Calculated properties

PET-OMat-S (machine-learned potential) gives SnTiWTe₆ in Cm (remark: without LO-TO splitting) a top optical phonon of 257 cm-1.
optB88-vdW gives Ti2SiGe in P-6m2 (-0.8% biaxial strain in the (0001) plane) (remark: without LO-TO splitting) a top optical phonon of 387 cm-1.
DFT-PBE gives wurtzite MgTe in P6₃mc (remark: without LO-TO splitting) a top optical phonon of 254 cm-1.
vdW-DF-cx gives Li2CuSb in Fm-3m (remark: without LO-TO splitting) a top optical phonon of 378 cm-1.
DFT (r2SCAN) predicts that YNbO₄ in P-4m2 (remark: without LO-TO splitting) has a top optical phonon of 659 cm-1. When YNbO4 (M fergusonite (monoclinic), C2/c) is measured, the highest zone-centre phonon is 832 cm⁻¹ (Raman-active modes only, Raman spectroscopy).
PET-MAD-S 1.6 (machine-learned potential) predicts that AgInAsCl in P3m1 (-1% biaxial strain in the (0001) plane) (remark: without LO-TO splitting) has a top optical phonon of 240 cm-1.
PET-OMAD-S (machine-learned potential) gives ScGa4AlN6 in P3m1 (remark: without LO-TO splitting) a top optical phonon of 748 cm-1.
GFN1-xTB (tight binding) predicts that CGeSi14 in P-42m (remark: without LO-TO splitting) has a top optical phonon of 485 cm-1.
DFT-PBEsol gives CdZnO₂ in P3m1 (+1.2% biaxial strain in the (0001) plane) (remark: without LO-TO splitting) a top optical phonon of 525 cm-1.
PET-OMat-S (machine-learned potential) predicts that B1 HfN (remark: without LO-TO splitting) has a top optical phonon of 475 cm-1.
DFT-PBEsol gives ZrAg₅Sn₂ in Pmm2 (remark: without LO-TO splitting) a top optical phonon of 191 cm-1.
rigid-ion Morse (force field) gives cubic CaTiO3 in Pm-3m (at 6 GPa) (remark: without LO-TO splitting) a top optical phonon of 792 cm-1.
MACE-MPA-0 (machine-learned potential) gives Ir₃Co₅Si₈ in Cm (remark: without LO-TO splitting) a top optical phonon of 412 cm-1.
DFT (r2SCAN) predicts that 4H-GeC (-2% biaxial strain in the (0001) plane) (remark: without LO-TO splitting) has a top optical phonon of 801 cm-1.
CHGNet 0.3.0 (machine-learned potential) predicts that rhombohedral GeTe (+1.6% biaxial strain in the (11-20) plane) (remark: doubtful; without LO-TO splitting) has a top optical phonon of 56 cm-1. In experiments on unstrained GeTe (rhombohedral, R3m), the highest zone-centre phonon is 122 cm⁻¹ (A1 mode, Raman).
DFT-PBE gives Cu₂O in Pn-3m (+2.4% biaxial strain in the (110) plane) (remark: without LO-TO splitting) a top optical phonon of 618 cm-1. When unstrained Cu2O (cuprite, Pn-3m) is measured, the highest zone-centre phonon is 605 cm⁻¹ (single crystal, infrared reflectance with Kramers-Kronig transformation).